DFT results

MgV2H6 (space group R-3m) was studied in r2SCAN, where its formation energy from the elements equals -0.24 eV/atom. ReFeP (space group P-62m) (spin polarization neglected) was studied in r2SCAN, where its formation energy from the elements equals -0.24 eV/atom. Within r2SCAN, Na2Au2Si (space group Fdd2) is found to have a formation energy from the elements of -0.35 eV/atom. Within r²SCAN+rVV10, Ba3H4Cl (space group P-31m) is found to have a formation energy from the elements of -1.07 eV/atom. Sr3Fe4O8Cl2 (space group R-3) was studied in PBE, where its formation energy from the elements equals -1.95 eV/atom. Measurements on BeF2 (phase not stated) find a formation enthalpy of -3.548 eV/atom (298 K). beryllium fluoride (space group I-43m) was studied in r²SCAN+rVV10, where its formation energy from the elements equals -3.49 eV/atom. Within PBE, LiWN2 (space group P63/mmc) is found to have a formation energy from the elements of -0.57 eV/atom. Within r2SCAN, lithium disulfide (space group Pnma) is found to have a formation energy from the elements of -1.06 eV/atom. Within r²SCAN+U, Na2Zn2Ti2O7 (space group P1) is found to have a formation energy from the elements of -2.46 eV/atom. MnRuBr6 (space group P312) was studied in r²SCAN+U+rVV10, where its formation energy from the elements equals -0.69 eV/atom. Measurements on NbS2 (phase not stated) find a formation enthalpy of -356 kJ/mol (298.15 K). 2H-NbS2 (space group P63/mmc) was studied in r2SCAN, where its formation energy from the elements equals -1.21 eV/atom. NdAuGe (space group P63mc) was studied in PBE, where its formation energy from the elements equals -0.84 eV/atom. Within r2SCAN, GdHfH4 (space group P4/mmm) is found to have a formation energy from the elements of -0.63 eV/atom. Within r²SCAN+U, Li3Ni3ReO8 (space group R-3m) is found to have a formation energy from the elements of -1.69 eV/atom. Within PBE, Ag2TeS (space group Pca21) is found to have a formation energy from the elements of -0.01 eV/atom. When AlOCl (Pmmn) is measured, the formation enthalpy is -794.8 kJ/mol (powder, 298 K, solution calorimetry). Within r2SCAN, aluminum oxychloride (space group Pmmn) is found to have a formation energy from the elements of -2.64 eV/atom. Within r²SCAN+rVV10, CuCoSc2O6 (space group R3) is found to have a formation energy from the elements of -2.40 eV/atom. Within r2SCAN, LuAuAl (space group Pnma) is found to have a formation energy from the elements of -0.84 eV/atom. ScRu2B3 (space group Cmcm) was studied in PBE, where its formation energy from the elements equals -0.62 eV/atom. Na2AgSb (space group Cmcm) was studied in r²SCAN+rVV10, where its formation energy from the elements equals -0.42 eV/atom. Cs3NiO2(O2)2 (space group P-1) was studied in r²SCAN+U, where its formation energy from the elements equals -1.10 eV/atom. Within PBE, Cs2TiF6 (space group P-3m1) is found to have a formation energy from the elements of -3.28 eV/atom. CrTiO4 (space group I41md) was studied in PBE, where its formation energy from the elements equals -2.42 eV/atom. Within r2SCAN, ZnPt(CN)2 (space group C2/c) is found to have a formation energy from the elements of 0.08 eV/atom.